ordered Ga0.25Al0.75As (Amm2), neutral F interstitial (F_i), 32-atom supercell, elemental reference states
functional: SevenNet-l3i5 (machine-learned potential)
energy of formation: -2.79 eV

GeSi7 (R3m), neutral Si vacancy (site 6 of 7), 32-atom cell, Ge-rich
functional: DFT-PBEsol
energy of formation: 3.18 eV

InGa2AsP2 (P4mm)
functional: PBE+D4
mean density of states in a window of roughly ±0.4 eV centred on EF: 0.368 states/eV per atom

VSi2, (001) film, about 10 Å thick
functional: DFT (LDA)
work function φ: 4.41 eV

HfNb2CN2 (P-3m1), Zr dopant on a Hf site (Zr_Hf), 1 in every 4 substituted
functional: DFT-PBE
mean density of states in a window of roughly ±0.4 eV centred on EF: 0.356 states/eV per atom

Li2TaNbO6 (R3)
functional: DFT-PBEsol
alloy formation enthalpy from the R3c parent compounds LiTaO3 and LiNbO3: 1.944 meV/atom

CdAs (Pbca), (001) surface, 8.2 Å film
functional: PBE+D4
ionization potential: 4.45 eV

zinc-blende SiGe (F-43m), (110) surface, 11.9 Å film, hydrogen-capped
functional: DFT (LDA)
CBM depth below vacuum: 3.33 eV

yttrium niobate (YNbO4) (P2/c), (001) surface plane, 13.1 Å slab
functional: hybrid DFT (HSE06)
calculated direct band gap: 5.108 eV
measured: bulk YNbO4 (C2/c): optical gap = 4.4 eV (luminescence excitation spectrum)

V2TaNbO8 (Imm2)
functional: DFT-PBEsol
mean separation ⟨d⟩ between tantalum and its 6 closest neighbors: 1.993 Å

ordered HgS0.2Se0.8 (11-20) surface (R3m), 8.6 Å slab
functional: DFT-PBEsol
calculated band gap Eg: 0.58 eV

ZnAl2 (P-3m1), neutral Zn-site vacancy (V_Zn), simulation box of 24 atoms
functional: DFT-PBE
mean density of states in a window of roughly ±0.4 eV centred on EF: 0.388 states/eV per atom

Ti4CrMoN6 (C2/m)
functional: DFT (r2SCAN)
remark: doubtful: it includes the strain energy of another functional's geometry
formation enthalpy: -1.47 eV atom⁻¹

CuPt-ordered InAlP2 (R3m), (11-20) surface, 4.0 Å film
functional: DFT (LDA)
ionization potential: 5.83 eV

tungsten (W) (Im-3m), substitutional Ag atom (Ag_W), 1 in every 32 substituted
functional: DFT-PBEsol
energy of substitution: 2.41 eV

HgZnBiBr (11-20) surface (P3m1), 7.0 Å slab
functional: PBE+D3(BJ)
calculated band gap Eg: 0.66 eV

Ga2TeSe (R3m), sheet, 1 layer
functional: PBEsol+D3
calculated band gap Eg: 1.31 eV
measured: GaTe0.5Se0.5 (alloy, monoclinic, C2/m): band gap = 1.8 eV (nanostructure, photoluminescence)

AuFeTe2 (P-3m1), (10-10) surface, 3.6 Å film
functional: DFT-PBEsol
remark: doubtful
work function φ: 4.60 eV

half-Heusler ScAuSn (110) surface, 6.8 Å slab
functional: PET-MAD-S 1.6 (machine-learned potential)
surface energy per unit area: 1.40 J/m²

ferroelectric LiNbO3 (R3c), (11-20) surface, 7.8 Å film
functional: HSE06@PBE
CBM depth below vacuum: 3.44 eV
measured: LiNbO3 (R3c): electron affinity = 1.5 eV

rhombohedral CrCl3 (R-3), sheet, 2 layers
functional: RPBE
CBM depth below vacuum: 4.73 eV

ScBN2 (Pmc21)
functional: DFT (r2SCAN)
volume per atom: 9.7 Å³ per atom

SnGe (R-3m), neutral Sn-on-Ge antisite, 28-atom cell, Sn-rich
functional: revPBE
remark: doubtful: it includes the strain energy of another functional's geometry
energy of formation: 0.31 eV

W2MoGe2Si4 (Cm), neutral W-site vacancy (V_W) (next to 5 Ge and 5 Si), simulation box of 27 atoms
functional: DFT-PBE
mean density of states in a window of roughly ±0.4 eV centred on EF: 0.189 states/eV per atom